{"compound": "C", "space_group": "Fd-3m", "system": "at 1.5 GPa", "method": "hybrid DFT (HSE06)", "calculated direct band gap [eV]": 7.101, "measured": "C (diamond, Fd-3m) at ambient pressure: smallest direct gap = 7.3 eV"}
{"compound": "PbTiO2S", "space_group": "Pmm2", "method": "hybrid DFT (HSE06)", "calculated direct band gap [eV]": 1.748}
{"compound": "CsGaS2-mC16", "space_group": "C2/c", "method": "HSE06@PBE", "calculated direct band gap [eV]": 4.040}
{"compound": "MgZr2O5", "space_group": "Cmcm", "system": "(001) in-plane biaxial strain of +1.5%", "method": "GLLB-SC", "calculated direct band gap [eV]": 7.494}
{"compound": "BaCaF4", "space_group": "R-3m", "system": "-0.75% biaxial strain in the (11-20) plane", "method": "HSE06@PBE", "calculated direct band gap [eV]": 8.872}
{"compound": "Ga3AlO6", "space_group": "Cm", "method": "DFT-PBE", "calculated direct band gap [eV]": 2.823, "measured": "Al0.5Ga1.5O3 (alloy, monoclinic beta, C2/m): band gap = 5.15 eV (film, XPS energy loss onset)"}
{"compound": "LaScAl2O6", "space_group": "I-42m", "method": "PBEsol0", "calculated direct band gap [eV]": 5.412}
{"compound": "ordered Al0.5Ga0.5F3", "space_group": "R-3", "system": "(0001) in-plane biaxial strain of +2.25%", "method": "revTPSS", "calculated direct band gap [eV]": 5.875}
{"compound": "V2MnCoAs2", "space_group": "R3m", "system": "(11-20) in-plane biaxial strain of -4.5%", "method": "HSEsol", "calculated direct band gap [eV]": 0.915}
{"compound": "BaCaZr2O6", "space_group": "P4/mmm", "method": "DFT-PBEsol", "calculated direct band gap [eV]": 3.472}
{"compound": "YAlN2", "space_group": "P4/mmm", "system": "cell parameters taken from ScAlN2", "method": "HSEsol", "remark": "doubtful: the step to a band edge, which was taken from another method's bands, may not hold here", "calculated direct band gap [eV]": 1.337}
{"compound": "15R-silicon carbide", "space_group": "R3m", "system": "uniaxial [0001] strain of +1%", "method": "DFT-PBE", "calculated direct band gap [eV]": 3.268, "measured": "unstrained SiC (cubic, F-43m): smallest direct gap = 6.0 eV (300 K)"}
{"compound": "HfWO5", "space_group": "I4mm", "system": "cell parameters taken from TiWO5", "method": "DFT (LDA)", "calculated direct band gap [eV]": 1.414}
{"compound": "PbB2GeO6", "space_group": "R-3", "method": "HSE06@PBE", "calculated direct band gap [eV]": 5.837}
{"compound": "ScBi2GaO6", "space_group": "R-3", "method": "hybrid DFT (HSE06)", "calculated direct band gap [eV]": 4.018}
{"compound": "cubic zinc telluride", "method": "PBEsol+U", "calculated direct band gap [eV]": 1.666, "measured": "band gap = 2.39 eV (2 K)"}
{"compound": "CuPt-type In0.5Ga0.5As", "method": "DFT (r2SCAN)", "remark": "doubtful: the gap is so narrow that the bands may be crossed or inverted", "calculated direct band gap [eV]": 0.128, "measured": "In0.5Ga0.5As (alloy, F-43m): band gap = 0.72 eV (polycrystal, 300 K, direct, n = 5e16 to 2.5e18 cm-3, photoconductivity)"}
{"compound": "La3AgSnS7", "space_group": "P63", "method": "HSE06@PBE", "calculated direct band gap [eV]": 3.299}
{"compound": "zinc-blende GaAs", "space_group": "F-43m", "method": "TASK", "calculated direct band gap [eV]": 1.618, "measured": "band gap = 1.43 eV (zincblende)"}
{"compound": "ordered Ga0.8Al0.2As", "space_group": "Imm2", "method": "PBE0@PBE", "calculated direct band gap [eV]": 2.068, "measured": "Ga0.8Al0.2As (alloy, F-43m): band gap = 1.76 eV (film, low temperature, -400 mV bias, photocurrent onset)"}
{"compound": "YSc2Al3N6", "space_group": "C2/m", "system": "(001) in-plane biaxial strain of -2%", "method": "DFT (r2SCAN)", "calculated direct band gap [eV]": 2.224}
{"compound": "titanium dioxide", "space_group": "P6222", "method": "hybrid DFT (HSE06)", "calculated direct band gap [eV]": 5.128, "measured": "TiO2 (anatase, I41/amd): smallest direct gap = 3.5 eV"}
{"compound": "Ca2HgGa2O6", "space_group": "R-3m", "method": "HSE06@PBE", "calculated direct band gap [eV]": 2.125}
{"compound": "InGa3SeS3", "space_group": "P3m1", "system": "(0001) in-plane biaxial strain of +1.6%", "method": "PBE+D3(BJ)", "calculated direct band gap [eV]": 0.785}
{"compound": "GaB2N2As", "space_group": "Cm", "method": "DFT-PBEsol", "remark": "doubtful: the gap is so narrow that the bands may be crossed or inverted", "calculated direct band gap [eV]": 0.831}
{"compound": "GaAlAsP", "space_group": "Cm", "system": "uniaxial [100] strain of +3%", "method": "DFT (r2SCAN)", "calculated direct band gap [eV]": 1.778}
{"compound": "antimonselite (antimony triselenide)", "method": "PBE+D3(BJ)", "calculated direct band gap [eV]": 0.815, "measured": "smallest direct gap = 1.22 eV"}
{"compound": "9R-zinc sulphide", "method": "DFT-PBEsol", "calculated direct band gap [eV]": 2.132, "measured": "ZnS (sphalerite, F-43m): band gap = 3.6 eV (at Γ)"}
{"compound": "WO3", "space_group": "P4/nmm", "system": "-2% biaxial strain in the (001) plane", "method": "GW (G0W0 from PBE)", "calculated direct band gap [eV]": 1.241, "measured": "unstrained WO3 (P21/c): smallest direct gap = 3.5 eV (direct optical gap, photoelectrochemical)"}
{"compound": "HfSSe", "space_group": "P3m1", "method": "GW (G0W0 from PBE)", "calculated direct band gap [eV]": 2.434}
{"compound": "TaNb2BiO10", "space_group": "Amm2", "method": "DFT (r2SCAN)", "calculated direct band gap [eV]": 1.969}
{"compound": "bismuth telluroiodide", "system": "two-dimensional crystal, +0.75% equibiaxial in-plane strain", "method": "HSE06@PBE", "calculated direct band gap [eV]": 2.363}